Simulation summary

HSE06 hybrid DFT gives Sc6AsP4Bi (C2/m, no. 12) a computed bandgap of 0.00 eV.
DFT-LDA predicts that BaSrCo4P8 (P4/mmm, no. 123) has a volume of 16.2 A^3/atom.
r2SCAN meta-GGA predicts that PbSb2O6-type NiSb2O6 has a C44 of 61.08 GPa, a maximum local spin moment of 1.734 μ_B, a VRH Poisson's ratio of 0.291, a speed of sound (longitudinal, polycrystalline) of 6.211 km s⁻¹, a transverse wave speed c_T in a polycrystalline solid of 3.371 km s⁻¹ and an elastic Debye temperature θ_D of 498.1 K. Experimentally, NiSb2O6 (P42/mnm) has an ordered moment of 1.6 μB (for Ni, 1.5 K, neutron powder diffraction).
rev-vdW-DF2 gives Ta2Pt3S6Se4 (P3m1, no. 156) a density of states within about 0.4 eV of the Fermi energy of 0.312 states/eV per atom.
WC gives MgYAu2 (Amm2, no. 38) (remark: doubtful: it includes the strain energy of another functional's geometry) an energy relative to the P63/mmc phase of 91.29 meV per atom.
DFT (PBEsol) gives CaIr2In7 (I4/mmm) a frequency of the lowest Γ-point optical mode (negative values denote imaginary frequencies) of 46.24 1/cm.
DFT (PBEsol) gives LaAu4Cd3 (P4/mmm, no. 123) a volume of 22.7 A^3/atom.
r2SCAN meta-GGA predicts that Mn3Si2Te6 (P-31c, no. 163) (under an applied pressure of 4.5 GPa) (remark: not the ground state) has a density of states within about 0.4 eV of the Fermi energy of 0.390 states/eV per atom, a spin polarisation of the electronic states near the Fermi level of 11.75 % and a maximum local spin moment of 3.836 μ_B. In the lab, Mn3Si2Te6 (P-31c) at ambient pressure shows an ordered moment of 4.2 μB (single crystal, for Mn, 4 K, single-crystal neutron diffraction).